First-principles data

La2NiAlO6 (P21/c) was studied in r²SCAN+U, where its calculated VBM–CBM gap equals 0.3 eV.

Within HSE06, RbAuCl2 (I-42m) is found to have a calculated VBM–CBM gap of 3.6 eV.

K5AuAs2 (P63/mmc) was studied in r²SCAN+rVV10, where its calculated VBM–CBM gap equals 0.7 eV.

BaRu2O7 (C2) was studied in r²SCAN+rVV10, where its calculated VBM–CBM gap equals 0.8 eV.

Within r²SCAN+rVV10, NaAlS2 (R-3m) is found to have a calculated VBM–CBM gap of 3.1 eV.

Within r²SCAN, KPrSiSe4 (P21) (remark: 4f levels left out) is found to have a calculated VBM–CBM gap of 2.6 eV.

Within HSE06, LaYF6 (Pmn21) is found to have a calculated VBM–CBM gap of 9.7 eV.

RbCoFe3O7 (P3) was studied in r²SCAN+U, where its calculated VBM–CBM gap equals 0.7 eV.

Within r²SCAN+U, lanthanum manganite (LaMnO3) (P21/c) is found to have a calculated VBM–CBM gap of 0.1 eV. When LaMnO3 (Pnma) is measured, the band gap is 1.1 eV (approximate value).

zirconium titanate (ZrTiO4) (I41/a) was studied in r²SCAN, where its calculated VBM–CBM gap equals 3.6 eV. In experiments on ZrTiO4 (alloy, Pbcn), the band gap is 3.65 eV (diffuse reflectance at room temperature).

Ca2MgC6 (Cmce) was studied in HSE06, where its calculated VBM–CBM gap equals 2.8 eV.

Within HSE06, rhombohedral lanthanum oxyfluoride is found to have a calculated VBM–CBM gap of 5.9 eV.